Calculated properties

compound  space group  system  method  remark  result  experimental value
Yb3SiO (1 0 0)  Pnma, #62  -  r2SCAN+rVV10  -  work function φ 2.71 eV  -
CaMg2Al20  P3m1  -  r²SCAN  -  ΔE_f -0.03 eV atom⁻¹  -
VCr4Ge3  I4/mcm, #140  -  DFT-LDA  -  average volume per atom 12.2 Å³ per atom  -
CaRu2B2  Fddd, #70  -  r²SCAN  -  density ρ 6.06 g/cc; energy above the lowest-energy combination of other phases 18 meV per atom; cohesive energy of the solid 5.81 eV atom⁻¹; density of states at the Fermi level 0.51 per eV per atom  -
Sn in strained Al28Ga20N48 (ε = +1%)  -  -  HSE (32% exact exchange) with Kumagai-Oba charge correction  -  (+/−) transition level depth 0.304 eV; defect correlation energy U -0.215 eV; photoionisation energy 1.79 eV  -
UPt2  I4/mmm, #139  -  r²SCAN  -  average volume per atom 19.7 Å³ per atom  UPt2 (Cmcm): volume = 18.61 Å³/atom (diffraction)
PtGa4  P4/mmm, #123  -  r²SCAN  -  ΔE_f -0.33 eV atom⁻¹  -
Ca2OsIr  Fm-3m  no spin  r2SCAN+rVV10  -  ΔE_f 0.54 eV atom⁻¹  -
Si grown at 1200 °C and doped with B to 10^19.6 cm⁻³  -  -  VASP (PBEsol)  -  log10 p (cm^-3) 19.60; acceptor depth 0.0263 eV; supersaturation in energy terms -0.221 eV  -
BaLa2Cu6  P6/mmm  (0001) surface  r²SCAN  -  E_surf 0.82 J/m²  -
MgSc2O4  Fd-3m, #227  -  r²SCAN  -  total magnetic moment per atom 0.00 μB/atom  -
Ra2BaZrO5  P4/mmm, #123  -  r²SCAN  -  ΔE_f -3.13 eV atom⁻¹  -
Nd2NiGe3  Imm2, #44  -  r²SCAN  -  ΔE_f -0.83 eV atom⁻¹  -
LaPd3Al2  P6/mmm  -  r²SCAN  -  ΔE_f -0.90 eV atom⁻¹  -
Bi2TeO6  Cmce, #64  -  HSE  -  computed band gap E_g 2.84 eV  -
Mg2Rh2PdSn4  I-4m2, #119  -  r²SCAN  -  total magnetic moment per atom 0.00 μB/atom  -
bcc Fe  Im-3m, #229  -  r²SCAN  -  computed band gap E_g 0.00 eV  band gap = 0 eV (a metal, no gap)
CsTaV2O8  P21/m, #11  -  r²SCAN  -  average volume per atom 17.1 Å³ per atom  -
CsCdScTe3  Cmcm, #63  -  r2SCAN+rVV10  -  density ρ 5.33 g/cc; energy above the lowest-energy combination of other phases 12 meV per atom; cohesive energy of the solid 3.47 eV atom⁻¹  -
ZnS2  P-421m, #113  neutral Va_Zn, Zn-rich  r²SCAN  -  ΔE_f 3.47 eV  -
Mg-MOF-74 with Zn substituted at 1 of the six metal sites and Cl on the linker rings  -  -  Ours   (PBE-D4)  -  −ΔE_ads(PH3) 78.2 kJ/mol; density ρ 1.21 g/cc; largest cavity diameter 9.63 angstrom; pore-limiting diameter (PLD) 8.3 angstrom  -
BiInP2S6  P21, #4  -  HSE06+D3  -  ΔE_f -0.38 eV atom⁻¹  -
Ag2Pt2O3  I41/amd  -  r²SCAN  -  average volume per atom 14.9 Å³ per atom  -
CaSb2 (1 0 1)  P21/m, #11  -  GGA-PBE  -  work function φ 3.62 eV  -
Rh3Si2Te4  P21/c, #14  -  r²SCAN  -  ΔE_f -0.50 eV atom⁻¹  -
HF/trifluoroacetic acid at 160 °C and 1500 Pa  -  -  PySCF (B3LYP, small basis)  the pressure is the additive's, beside 1,000 Pa of HF  ratio of additive-assisted to total nitride etch rate 0.97; transition-state energy E_TS for the additive-assisted reaction on oxide 0.11 eV; log10 of the nitride etch rate in nm/min -1.20; log10 of the selectivity toward nitride 4.69  -
Li2PdCl6  C2/m  -  HSE  -  computed band gap E_g 2.01 eV  -
cation-first AlIn3PAs3/AlGaAsSb interface with AlGaAsSb under +1.2% strain  -  -  Ours   (PBE)  positive if it keeps its carrier in the second material  valence-band lineup 0.434 eV; ΔE_c -0.211 eV  -
Ba5Cd4Zn6O15  C2/m, #12  -  DFT-LDA  -  ΔE_f -1.97 eV atom⁻¹  -
NaGaF4  C2/m, #12  -  r²SCAN  -  average volume per atom 14.8 Å³ per atom  -
LiBaPdGe (0 0 1)  P21/m, #11  -  GGA-PBE  -  E_surf 0.41 J/m²  -
KAg2ScCl6  P21, #4  -  r2SCAN+rVV10  -  density ρ 3.60 g/cc; energy above the lowest-energy combination of other phases 21 meV per atom; cohesive energy of the solid 3.67 eV atom⁻¹  -